Pd5Ni5Fe2 (space group Pmm2), Pmm2 ordering, 38% unlike pairs by BEEF-vdW (remark: doubtful: it includes the strain energy of another functional's geometry) => E_rel (reference: Pmmm ordering, 67% unlike pairs) 8.035 meV/atom
hexagonal La2O2S, -3% [1-100] uniaxial strain by DFT (LDA) => volume per atom 18.8 Å3/atom; vs experiment: unstrained La2O2S (P-3m1): volume 19.70 Å³/atom (diffraction)
Pt3SnTe8 (space group C2/m) by r²SCAN+D3(BJ) => theoretical density 9.074 g cm⁻³, mean NN distance 2.728 Å, a-axis lattice constant 10.92 Å, unit-cell parameter b 8.171 Å, c 7.073 Å, ∠(a, c) of the conventional cell 90.36 deg
Ga5NiLu (space group P4/mmm) by SevenNet-0 (machine-learned potential) => volume per atom 17.3 Å3/atom